Computed values

Within MACE-MPA-0 (machine-learned potential), BaO<sub>6</sub>PbSn<sub>2</sub> (space group I-42m) is found to have a volume of 14.3 Å^3/atom.
Within PBEsol, Mn<sub>3</sub>O<sub>8</sub>Zn<sub>2</sub> (space group C2/m) is found to have a volume of 10.1 Å^3/atom.
Sb<sub>2</sub>Se<sub>2</sub>Te (space group R-3m) (uniaxially strained by -1.5% along [1-100]) was studied in LDA (remark: doubtful: the gap is so narrow that the bands may be crossed or inverted), where its theoretical smallest direct gap equals 0.060 eV.
A sheet of Ba3SnO4 (on the lattice of Sr3SnO4) was studied in PBE, where its average nearest-neighbor distance ⟨d<sub>NN</sub>⟩ equals 2.358 Å, its z<sub>max</sub> − z<sub>min</sub> of the atomic positions equals 3.117 Å and its average nearest-neighbor distance at the 5-coordinate Ba site equals 2.602 Å.
Ge<sub>2</sub>O<sub>8</sub>TiZr (space group P2) was studied in MACE-MPA-0+D3(BJ) (machine-learned potential), where its volume equals 11.8 Å^3/atom.
NbO<sub>6</sub>Rb<sub>2</sub>Ta (space group P4/mmm) was studied in LDA, where its theoretical energy band gap equals 1.55 eV.
Within PBE+U, PbMnTi2O6 (space group P4/mmm) (remark: doubtful) is found to have a directionally averaged hole effective mass (harmonic mean) of 1.503 m_0.
Within SevenNet-l3i5 (machine-learned potential), 3C-silicon carbide (space group F-43m) (uniaxially strained by -3% along [110]) (remark: without LO-TO splitting) is found to have a maximum zone-center phonon frequency (no LO-TO splitting) of 715 cm⁻¹. Experiment gives unstrained SiC (3C (zinc blende), F-43m) a highest zone-centre phonon of 797.5 cm⁻¹ (292 K, FTIR reflectance).
scandium oxide (Sc<sub>2</sub>O<sub>3</sub>) (space group R3m) (+2.4% strain along [11-20], no Poisson relaxation) was studied in WC, where its theoretical smallest direct gap equals 3.494 eV. When unstrained Sc2O3 (Ia-3) is measured, the band gap is 6.0 eV (approximate).
Within PBEsol, O<sub>6</sub>PbSr<sub>2</sub>Ti (space group Amm2) is found to have a theoretical energy band gap of 0.90 eV.
NbRu<sub>3</sub>Ti<sub>2</sub> (space group P4/mmm) was studied in RPBE, where its theoretical energy band gap equals 0.00 eV.
Within optB86b-vdW, AlGaPSb (space group P3m1) (remark: doubtful: the gap is so narrow that the bands may be inverted) is found to have a directionally averaged hole effective mass (harmonic mean) of 0.155 m_0.